Calculated properties

Task: estimate the DFT (PBE) result for GaIn4P4As (Imm2) (remark: doubtful: the gap is so narrow that the bands may be inverted).
Answer: electron effective mass m* 0.03 m_e

Q: What does PBE+D3(BJ) give for WSSe (P-3m1) (remark: without LO-TO splitting)?
A: The highest-frequency Γ mode without LO–TO splitting is 422 cm^-1.
In the lab, WSSe (Janus 2H-type monolayer, P3m1) shows a highest zone-centre phonon of 423 cm⁻¹ (monolayer, 10 K, Raman).

Q: What does PET-OMat-S (machine-learned potential) give for Mg2Li (P63/mmc)?
A: The mean atomic volume is 21.6 Å3/atom.

Q: What does HSE06@PBE give for Zn2Mg5O7 (C2/m) (+4.5% uniaxial strain parallel to [010])?
A: The computed lowest direct band-gap energy E_dir is 5.160 eV.

Task: estimate the DFT (PBE) result for B2 AlRu (remark: without LO-TO splitting).
Answer: highest-frequency Γ mode without LO–TO splitting 310 cm^-1

Task: estimate the DFT (PBEsol) result for AgPtZr2 (P4/mmm) (lattice fixed to that of Zr2PtCu).
Answer: density of states within about 0.2 eV of the Fermi energy 0.927 states/eV per atom and average Fermi velocity 4.188 10⁵ m/s

Task: estimate the MACE-MPA-0 (machine-learned potential) result for Pd3Co5Si8 (Cm).
Answer: lowest optical phonon frequency at Γ (imaginary shown as negative) 58.48 cm^-1

Q: What does DFT (PBEsol) give for YSc2In2N5 (R-3m) (-2% uniaxial strain along [1-100])?
A: The computed lowest direct band-gap energy E_dir is 1.644 eV.

Task: estimate the AM05 result for SnSiSe4 (C2) (+1% (001) biaxial strain).
Answer: computed band gap 0.90 eV

Task: estimate the PET-OMat-S (machine-learned potential) result for Mn2STe (Pm) (+1.5% uniaxial strain parallel to [100]) (remark: doubtful: it relaxed to a cell whose proportions differ from the given one's by over 8%).
Answer: elastic strain energy 0.420 meV atom⁻¹ and uniaxial normal stress (compression negative) 0.350 GPa

Q: What does PET-OMAD-S (machine-learned potential) give for ZnGeN2 (P3m1) (under uniaxial strain of +2.4% in the [11-20] direction, other dimensions fixed) (remark: without LO-TO splitting)?
A: The highest-frequency Γ mode without LO–TO splitting is 743 cm^-1.
Experiment gives unstrained ZnGeN2 (Pna21) a highest zone-centre phonon of 785.9 cm⁻¹ (single crystal, polarized micro-Raman).

Task: estimate the MACE-MPA-0 (machine-learned potential) result for CdZn2S3 (Cmc21).
Answer: ΔHf -0.75 eV atom⁻¹